Computed values

Sc₃B₅As₈ (Pm, monoclinic) by PBEsol → energy of formation -0.21 eV/atom
EuVSi₃ (P6₃/mmc, hexagonal) by PBE+U → net moment 0.00 μB/atom
AlB₃N₄ (Imm2, orthorhombic) by rVV10 (remark: doubtful) → hole mass (harmonic mean over directions) 1.137 m_e
LiW₂O₆ (Fm3̄m, cubic) by PET-OMAD-S (machine-learned potential) → bulk modulus 230 GPa
ordered NbAs₀.₇₅P₀.₂₅ (Cm, monoclinic) by r2SCAN → volume 17.2 Å³/atom
NaLaSn₂O₆ (I4̄2m, tetragonal) by SevenNet-0 (machine-learned potential) (remark: without LO-TO splitting) → top optical phonon 728 cm-1
ordered Ba₀.₅Sr₀.₅SnS₃ (Imm2, orthorhombic) by r2SCAN → volume 24.9 Å³/atom
ReB2-type WB2 (P63/mmc) by PBE → density of states within about 0.2 eV of the Fermi level 0.121 states/eV per atom
Si7Ge (P-43m) by PET-OMat-S (machine-learned potential) → volume 20.8 Å³/atom
KScSTe (R3m, rhombohedral) by PBE → volume 27.8 Å³/atom
ZrIr₄Zn (F4̄3m, cubic) by SevenNet-l3i5 (machine-learned potential) (remark: without LO-TO splitting) → top optical phonon 238 cm-1
BaMn₂Sb₂ (I4/mmm, tetragonal), using the BaMn₂As₂ cell parameters by PBEsol → calculated band gap 0.00 eV; vs observed: unstrained BaMn2Sb2 (tetragonal ThCr2Si2-type, I4/mmm): band gap 0.41 eV (four-probe electrical resistivity)